DFT results

Q: What does HSE give for Pb3ZnSTe2Se in Pm?
A: The calculated VBM–CBM gap is 1.21 eV.

Q: What does GGA-PBEsol give for Cs2Ag2SeTe in P4mm (on the lattice of Cs2Na2SeTe) (remark: without LO-TO splitting)?
A: The highest Γ-point phonon frequency is 102 1/cm.

Q: What does GGA-PBEsol give for Cs2Na3LiSbAs in Pm?
A: The bulk elastic modulus is 14 GPa.

Task: estimate the GGA-PBEsol result for Sc5Ga3N8 in Immm.
Answer: calculated VBM–CBM gap 0.59 eV

Q: What does vdW-DF-cx give for MnGaGe in Fmmm (remark: doubtful: the result may owe much to the strain of another method's geometry)?
A: The largest atomic spin magnetic moment is 2.238 Bohr magnetons.
As measured, MnGaGe (Cu2Sb type, P4/nmm) has an ordered moment of 1.66 μB (for Mn, M(I) site).

Task: estimate the HSE result for Cu2GaBSe4 in I-4.
Answer: hole effective mass (harmonic mean over directions) 0.455 m0 and CuGaSe2–CuBSe2 mixing energy (I-42d endmembers as reference) 9.802 meV per atom

Task: estimate the r²SCAN+rVV10 result for NbW2S4Te2 in Cm (at 1.5 GPa).
Answer: electronic density of states near the Fermi level (within about 0.2 eV) 0.364 states/eV per atom

Q: What does r²SCAN give for Ag3Cu in P63/mmc?
A: The mass density is 10.08 g/cm3, the nearest-neighbor distance averaged over all atoms is 2.789 Å, the length of lattice vector a is 5.668 Å, the lattice parameter c is 4.584 Å and the average of the 12 shortest interatomic distances from the Ag site is 2.828 Å.

Task: estimate the GGA-PBEsol result for RhAg in P-3m1.
Answer: resistivity–mean free path product in the basal plane 6.931 10⁻¹⁶ Ω m² and c-axis resistivity–mean free path product 12.03 10⁻¹⁶ Ω m²

Task: estimate the GGA-PBEsol result for RbHgScF6 in P312.
Answer: lowest zone-center optical phonon frequency (negative if imaginary) 47.71 1/cm, mean electronic dielectric constant ε∞ 2.262, zero-frequency electronic refractive index (directional average) 1.504 and optical birefringence (extraordinary minus ordinary) -0.124

Task: estimate the r²SCAN+rVV10 result for SrRhGe3 in I4mm.
Answer: electronic density of states near the Fermi level (within about 0.2 eV) 0.336 states/eV per atom

Task: estimate the r²SCAN result for Rb2SnBrCl3I2 in Fmm2.
Answer: cell volume per atom 35.8 Å^3/atom

Q: What does GGA-PBEsol give for In2STe2 in Imm2?
A: The enthalpy of formation is -0.33 eV per atom.

Q: What does HSE give for ZrPt2Ga in P63/mmc (remark: without LO-TO splitting)?
A: The highest Γ-point phonon frequency is 223 1/cm.

Q: What does vdW-DF2 give for SnBi4S7 in P-3m1 (remark: without LO-TO splitting)?
A: The highest Γ-point phonon frequency is 236 1/cm.

Task: estimate the HSE result for MoGeSi in Cmmm.
Answer: θD from elastic constants 657.4 K

Task: estimate the GGA-PBEsol result for Sr6HfO8 in Fm-3m.
Answer: calculated VBM–CBM gap 3.64 eV

Task: estimate the OFR2 result for W in Im-3m.
Answer: electronic density of states near the Fermi level (within about 0.2 eV) 0.439 states/eV per atom, average band velocity magnitude at EF 8.181 10⁵ m/s, Drude plasma energy ħω_p averaged over directions 7.609 eV and orientation-averaged ρλ product 8.379 10⁻¹⁶ Ω m²
When it is measured, the plasma energy is 7 eV (infrared surface-wave interferometry). When W (Im-3m) is measured, the product of resistivity and mean free path is 10.1 10⁻¹⁶ Ω m² (film, by Fuchs' model, Fuchs-Sondheimer fit of resistivity against thickness).

Q: What does HSE give for ZrTi4Mn in P-1?
A: The cell volume per atom is 16.8 Å^3/atom.

Q: What does PET-MAD-S 1.6 (machine-learned potential) give for Nb3Mo5 in Cmmm?
A: The lowest zone-center optical phonon frequency (negative if imaginary) is 136.3 1/cm.

Task: estimate the HSE result for Mg2CdZnO4 in P-4m2 (at 6 GPa).
Answer: calculated minimum direct band gap 3.020 eV

Task: estimate the r²SCAN result for CuGaTe2 in P-4m2.
Answer: enthalpy of formation -0.34 eV per atom
When CuGaTe2 (I-42d) is measured, the formation enthalpy is -168.2 kJ/mol.

Q: What does r²SCAN give for Nb2V2Au3 in P3m1 (remark: not the ground state; doubtful: the cell and its end members may not have kept one structure)?
A: The Nb4Au3–V4Au3 mixing energy (P6/mmm endmembers as reference) is -36.75 meV per atom.

Q: What does GGA-PBEsol give for Hf2Ti2O in P-3m1?
A: The C33 is 236.1 GPa, the C44 is 76.50 GPa, the Poisson's ratio (Hill) is 0.318, the longitudinal acoustic velocity (polycrystalline average) is 4.752 km s⁻¹, the S-wave velocity of the polycrystalline material is 2.455 km s⁻¹ and the θD from elastic constants is 324.2 K.